Calculated properties

Crystal  Symmetry  Case  Theory  Result  measured
monoclinic barium bismuthate  No. 12  -  r2SCAN+rVV10  density 7.99 g/cm³; formation energy ΔEcp relative to the most competing phases -23 meV per atom; atomisation energy per atom 4.74 eV atom⁻¹  BaBiO3 (orthorhombic): density = 7.88 g/cm³
B1 Ga1 O4 Sn1  No. 31  -  r2SCAN+rVV10  E_f -2.01 eV atom⁻¹  -
Mo3 S10 Ti2  No. 156  anion: S  DFT-r2SCAN  ΔE_hydrolysis (to H2S) -0.62 eV per H₂O  -
Cu1 La1 Se2  No. 14  -  DFT-r2SCAN  conduction-band effective mass 0.49 m_0  -
F2 K3  No. 164  -  r2SCAN+rVV10  calculated E_gap 0.00 eV  -
Ir2AlGe2  P-3m1  -  DFT-PBEsol  density 11.72 g/cm³; DOS at EF 0.23 per eV per atom  -
LiAgSn2Te3  R3m  -  DFT-r2SCAN  density 6.03 g/cm³; formation energy ΔEcp relative to the most competing phases 27 meV per atom; atomisation energy per atom 2.94 eV atom⁻¹  -
KBa2AgO4  P4/mmm  -  r2SCAN+rVV10  E_f -1.87 eV atom⁻¹  -
Ge1 Mg1 O4 Pb1  No. 62  -  r2SCAN+rVV10  density 6.16 g/cm³; formation energy ΔEcp relative to the most competing phases 55 meV per atom; atomisation energy per atom 4.96 eV atom⁻¹  -
Br2 Cl2 Rb2 Sn1  No. 139  -  r2SCAN+rVV10  lowest zone-centre optical mode frequency 20 cm^-1; frequency of the highest optical mode at the Γ point (LO–TO splitting included) 229 cm^-1; average polar-mode frequency ⟨ω⟩ 38 cm^-1  -
LiPF6 (lithium hexafluorophosphate)  No. 148  -  r2SCAN+rVV10  lowest zone-centre optical mode frequency 42 cm^-1; frequency of the highest optical mode at the Γ point (LO–TO splitting included) 956 cm^-1  -
Ag1 Nb1 S2  No. 194  -  DFT-r2SCAN  E_f -0.95 eV atom⁻¹  -
fluorite HfH2  Fm-3m  -  DFT-r2SCAN  density 11.53 g/cm³; formation energy ΔEcp relative to the most competing phases 13 meV per atom; atomisation energy per atom 4.20 eV atom⁻¹; DOS at EF 0.44 per eV per atom  HfH2 (I4/mmm): density = 11.4 g/cm³
F2 In1 Na3 O2  No. 166  -  DFT-r2SCAN  V/N 12.2 A^3/atom  -
In1 Lu2 Ru1  No. 123  -  DFT-r2SCAN  E_f -0.60 eV atom⁻¹  -
In2SeS  R3m  -  r2SCAN+rVV10  E_f -0.67 eV atom⁻¹  -
C4 O4 Ra1  No. 88  -  DFT-r2SCAN  E_f -1.20 eV atom⁻¹  -
GaF3 (gallium fluoride)  No. 167  temperature: 300  Boltzmann equation in PET-OMAD (on a structure that the potential relaxed and DFT didn't)  direction-averaged lattice thermal conductivity at 300 K from the phonon BTE with a machine-learning interatomic potential 8.70 W/(m K); κph at 300 K along the most thermally conductive direction, from the BTE using a machine learning potential (MLP) 11.20 W/(m K); lowest directional lattice thermal conductivity at 300 K from the Boltzmann transport equation with a machine-learning interatomic potential 7.40 W/(m K); lattice thermal conductivity anisotropy ratio κ_max/κ_min at 300 K (BTE, machine-learned potential) 1.51; MLIP-BTE average κ_lat at 300 K with no isotope scattering 8.70 W/(m K); mean relative phonon linewidth at 300 K (BTE, machine-learning potential) 2.4 %  -
RbLiSnO2  C2/m  -  DFT-r2SCAN  highest hole effective mass in any crystal direction 4.15 m_0; separation ΔE between the top valence band and the next lower band at the hole band edge 0.43 eV; smallest splitting between the lowest and next conduction bands near the conduction band minimum 0.97 eV; minimum splitting between the top two valence bands near the VBM 0.11 eV; ⟨mh*⟩ parallel to the layers (r²SCAN) 3.10 m_0  -
La3GaO6  Cmc21  -  DFT-r2SCAN  V/N 15.8 A^3/atom  -
BaNb2O6 (barium metaniobate)  No. 160  -  DFT-r2SCAN  V/N 14.0 A^3/atom  BaNb2O6 (P21/c): volume = 13.86 Å³/atom (diffraction)
H2 Hf3 Pd1  No. 47  -  DFT-PBEsol  logarithmic average phonon frequency ω_log 9.6 meV; clean-limit London penetration depth 66 nm; intrinsic coherence length ξ0 82 nm; superconducting gap variation over the Fermi surface 58 %; electron–phonon coupling constant times mean square phonon energy 527 meV²; thermodynamic critical magnetic field at 0 K 46 mT  -
Rh3Be  P4/mmm  -  DFT-r2SCAN  E_f -0.28 eV atom⁻¹  -
C2 Cu2 N1 Ti4  No. 164  -  DFT-r2SCAN  V/N 11.5 A^3/atom  -
La2 Th1  No. 139  -  DFT-PBEsol  logarithmic average phonon frequency ω_log 8.1 meV; clean-limit London penetration depth 52 nm; intrinsic coherence length ξ0 160 nm; superconducting gap variation over the Fermi surface 25 %; electron–phonon coupling constant times mean square phonon energy 56 meV²  -
Ca1 P2 Se6 Sn1  No. 146  -  DFT-r2SCAN  V/N 28.5 A^3/atom  -
Cs1 Nb1 O8 P2  No. 11  -  DFT-r2SCAN  E_f -2.60 eV atom⁻¹  -
Cl3 Cs1 Hg1  No. 140  -  r2SCAN+rVV10  V/N 30.1 A^3/atom  Cl3 Cs1 Hg1 (P21/c): volume = 31.11 Å³/atom (diffraction)
LiCu3O2  R-3m  -  DFT-HSE06  E_f -0.83 eV atom⁻¹  -
cubic lanthanum oxyfluoride  No. 216  -  DFT-r2SCAN  ω_max(Γ) without LO-TO splitting 358 cm^-1; dS/dΩ of the strongest Raman line within 120–400 cm⁻¹ 220.0 10⁻⁹ per cm and steradian; total Raman scattering efficiency in the 120–400 cm⁻¹ range (excluding LO modes) 402.0 10⁻⁹ per cm and steradian; fraction of the full spectrum's integrated Raman intensity due to the strongest line from 120 to 400 cm⁻¹ 55 %  -
B1 Ge1 Li1 O4  No. 82  -  G0W0@r2SCAN (with r2SCAN's spin-orbit coupling added)  calculated direct QP gap minus fundamental QP gap (G_0W_0, SOC included) 0.30 eV  -
Ga3Al  Pm-3m  -  DFT-r2SCAN  density 5.72 g/cm³; atomisation energy per atom 2.90 eV atom⁻¹; DOS at EF 0.374 per eV per atom  -